1. Ba₂CdS₃ (P3̄m1): r2SCAN V/N 28.2 Å³ per atom; vs experiment: Ba2CdS3 (Pnma): volume 27.77 Å³/atom (diffraction)
2. U₂NBiS₂ (P4̄m2): PBEsol DOS near E_F (about ±0.2 eV) 1.630 states/eV per atom, electron spin polarization in an energy window around E_F 71.70 %, largest on-site spin moment 1.938 μ_B
3. Ni₈AuAgSn₂ (P3m1): MACE-MPA-0 (machine-learned potential) V/N 13.5 Å³ per atom
4. K₂Na₂PoS (P4/nmm): HSE06 lowest ω_opt(Γ) (< 0 if imaginary) 32.87 cm-1